TiSn2S4Se2 in C2/m, #12 by PET-OMAD-S (machine-learned potential) (remark: doubtful: it includes the strain energy of another functional's geometry) -> ΔE_f -0.64 eV/atom
ZrNi2Si2 in I4/mmm, #139 by HSE12 -> electronic DOS in a window of about ±0.2 eV centered on the Fermi energy 0.316 states/eV per atom
InGa2Al3As6 in P3m1, #156 by hybrid DFT (HSE06) -> unit-cell parameter a 4.044 angstrom, c lattice constant 20.00 angstrom, crystal density 4.600 g/cc, average nearest-neighbor distance 2.470 angstrom, maximum first-shell As–neighbour separation r_max 2.629 angstrom
Rh2CoSi in I4/mmm, #139 by PBEsol+DMFT -> maximum long-time d-shell magnetic moment in the paramagnetic phase 1.255 μB, largest instantaneous d-shell moment m_inst 1.752 μB, QP mass enhancement 2.565
Ti4CoNiAl5 in Pm, #6, (010) in-plane biaxial strain of -1% by DFT (r2SCAN) -> unit-cell parameter a 6.731 angstrom, lattice parameter b 2.992 angstrom, c lattice constant 8.276 angstrom, crystal density 4.436 g/cc, average nearest-neighbor distance 2.490 angstrom, shortest bond length from Ni to its first coordination sphere 2.428 angstrom
V4CrCo3 in P4/mmm, #123, +2% equibiaxial strain in (001), other strain components zero by DFT-PBEsol -> net magnetization 0.59 μ_B/atom
MgCu2SiS2TeSe in Cc, #9 by DFT (r2SCAN) -> reflectance R at λ = 589 nm 19.20 %, refractive index n (λ = 589 nm) 2.436, optical extinction coefficient at a wavelength of 589 nm 0.503, refractive index n (λ = 193 nm) 2.247, optical extinction coefficient at a wavelength of 193 nm 1.831
RhGe in F-43m, #216 by AM05 -> average volume per atom 20.1 Å³/atom [experimental value: RhGe (Pnma): volume 15.01 Å³/atom (diffraction)]
CsIBr in C2/m, #12, ordered C2/m structure with 50% unlike-atom pairs by DFT (LDA) -> computed energy band gap 2.08 eV
La in Im-3m, #229 by PBEsol+D3(BJ) -> electronic DOS in a window of about ±0.2 eV centered on the Fermi energy 2.759 states/eV per atom, average electron speed at the Fermi level 3.232 10⁵ m/s
ZnTiH6 in Fm-3m, #225 by PET-MAD-S 1.6 (machine-learned potential) (remark: doubtful: the cell is unstable against strain in DFT) -> v_L (polycrystal) 6.356 km/s, aggregate shear-wave velocity V_S 3.502 km/s, elastic Debye temperature θ_D 520.0 K
BiAlB2O6 in C2 by DFT-PBEsol -> electron effective mass 0.85 m₀
MnPtSe4 in C2/m, #12 by rev-vdW-DF2 -> G_H 28.30 GPa, E_Hill 71.20 GPa, largest atomic spin magnetic moment 2.804 μB, ν (Hill average) 0.258
K2ZrTaO6 in Fm-3m, +2.25% biaxial strain in the (001) plane by HSEsol -> computed energy band gap 0.00 eV
HfVSb in I4/mmm, #139 by rSCAN -> electronic DOS in a window of about ±0.2 eV centered on the Fermi energy 0.514 states/eV per atom
PbMgSe2 in Pmmn by vdW-DF3-opt2 -> electron effective mass 0.29 m₀
GeO in Pmma, #51 by r2SCAN+rVV10 -> average volume per atom 17.2 Å³/atom
InAl3P3As in P3m1, #156, using the GaAl3P3As cell parameters by r2SCAN+D3(BJ) -> computed smallest valence-to-conduction band gap at the same k-point 2.210 eV
C14 Laves phase TaCo2, (0001) in-plane biaxial strain of -0.5% by DFT-PBEsol -> electronic DOS in a window of about ±0.4 eV centered on the Fermi energy 1.419 states/eV per atom, E(ε) − E(0) 1.043 meV/atom, average in-plane stress (σ_xx + σ_yy)/2 (tensile > 0) -2.745 GPa
β-acetonitrile (C2H3N), uniaxial strain ∥ [010]: +4.5% by MS0 -> computed smallest valence-to-conduction band gap at the same k-point 7.365 eV
Cu2MoCl6 in R-3, #148, +1.5% equibiaxial strain in (0001), other strain components zero by HSE06+D3(BJ) -> net magnetization 0.22 μ_B/atom
KClF6 in R-3m, #166, (11-20) in-plane biaxial strain of +1.6% by PET-MAD-S 1.6 (machine-learned potential) -> E(ε) − E(0) 0.953 meV/atom, average in-plane stress (σ_xx + σ_yy)/2 (tensile > 0) 0.618 GPa
C6H16O14 in P-1, #2, pressurized to 4 GPa by vdW-DF -> computed smallest valence-to-conduction band gap at the same k-point 5.998 eV
1T-MoSe2 by PBEsol+DMFT -> maximum long-time d-shell magnetic moment in the paramagnetic phase 0.091 μB, largest instantaneous d-shell moment m_inst 1.783 μB, QP mass enhancement 1.103